Computed values

trigonal P3S6Tm7 in No. 162, against: TiO2 | G0W0@r²SCAN (remark: 4f levels left out) | calculated G₀W₀ quasiparticle band gap 1.40 eV
monoclinic Ba2FN3O in No. 15 | G0W0@r²SCAN | calculated G₀W₀ quasiparticle band gap 6.17 eV
orthorhombic BaN2Si in No. 64 | G0W0@r²SCAN | calculated G₀W₀ quasiparticle band gap 4.62 eV; vs observed: optical gap 4.1 eV (roughly, at an unstated temperature)
Cs12HfSiTe2F16 in P-3m1 | G0W0@r²SCAN | calculated G₀W₀ quasiparticle band gap 4.87 eV
SrO2 in I4/mmm | G0W0@r²SCAN | calculated G₀W₀ quasiparticle band gap 5.91 eV
monoclinic Cd6ClHS7Zn in No. 8 | G0W0@r²SCAN | calculated G₀W₀ quasiparticle band gap 2.86 eV
tetragonal Au2BeO4 in No. 129 | G0W0@r²SCAN | calculated G₀W₀ quasiparticle band gap 3.15 eV
orthorhombic Ba3LaLi3O9Sm2 in No. 20 | G0W0@r²SCAN (remark: 4f levels left out) | calculated G₀W₀ quasiparticle band gap 5.02 eV
monoclinic O8ReVZr in No. 4 | G0W0@r²SCAN | calculated G₀W₀ quasiparticle band gap 3.55 eV
monoclinic Ba4Cs3K3O12Ta2 in No. 12 | G0W0@r²SCAN | calculated G₀W₀ quasiparticle band gap 4.60 eV
monoclinic SSe3Si2 in No. 5 | G0W0@r²SCAN | calculated G₀W₀ quasiparticle band gap 3.99 eV
Pb4Zr3TiO12 in Pm | G0W0@r²SCAN | calculated G₀W₀ quasiparticle band gap 4.20 eV
Mg3HfBe2B26 in P-1 | G0W0@r²SCAN | calculated G₀W₀ quasiparticle band gap 1.18 eV
RbClO4 in P6222 | G0W0@r²SCAN | calculated G₀W₀ quasiparticle band gap 9.84 eV
rhombohedral AlB6Ba6BiO18 in No. 148 | G0W0@r²SCAN | calculated G₀W₀ quasiparticle band gap 6.37 eV
monoclinic F6Ge10Se17 in No. 5 | G0W0@r²SCAN | calculated G₀W₀ quasiparticle band gap 2.73 eV
tetragonal Be2N2Sr in No. 140 | G0W0@r²SCAN | calculated G₀W₀ quasiparticle band gap 3.57 eV
monoclinic As2GeO7 in No. 5 | G0W0@r²SCAN | calculated G₀W₀ quasiparticle band gap 5.55 eV
HoSbO4 in P-1 | G0W0@r²SCAN (remark: 4f levels left out) | calculated G₀W₀ quasiparticle band gap 4.98 eV
BaZnSi3P4 in P21/m | G0W0@r²SCAN | calculated G₀W₀ quasiparticle band gap 1.46 eV
monoclinic AsKPtS2 in No. 4, against: InP | G0W0@r²SCAN | calculated G₀W₀ quasiparticle band gap 2.76 eV
cubic AlF6KNaTl in No. 216 | G0W0@r²SCAN | calculated G₀W₀ quasiparticle band gap 8.95 eV
monoclinic BeCa2GeO7Si in No. 4 | G0W0@r²SCAN | calculated G₀W₀ quasiparticle band gap 7.46 eV
trigonal Cd2Cl2S in No. 164 | G0W0@r²SCAN | calculated G₀W₀ quasiparticle band gap 3.50 eV
monoclinic C12GeSi11 in No. 6, against: water | G0W0@r²SCAN | calculated G₀W₀ quasiparticle band gap 3.45 eV
Rb2LiAlAs2 in Ibam | G0W0@r²SCAN | calculated G₀W₀ quasiparticle band gap 2.57 eV
orthorhombic Ba2BrO4P in No. 57 | G0W0@r²SCAN | calculated G₀W₀ quasiparticle band gap 7.12 eV
Ga2S3 in P-3m1 | G0W0@r²SCAN | calculated G₀W₀ quasiparticle band gap 2.86 eV; vs observed: Ga2S3 (Cc): band gap 2.8 eV
orthorhombic GaHf2KO6 in No. 63 | G0W0@r²SCAN | calculated G₀W₀ quasiparticle band gap 6.33 eV
Zr2VW2ReO16 in Pm | G0W0@r²SCAN | calculated G₀W₀ quasiparticle band gap 4.11 eV
triclinic GeLiSSe in No. 1, against: water | G0W0@r²SCAN | calculated G₀W₀ quasiparticle band gap 2.82 eV
monoclinic BiLi2O6Ta in No. 13 | G0W0@r²SCAN | calculated G₀W₀ quasiparticle band gap 3.54 eV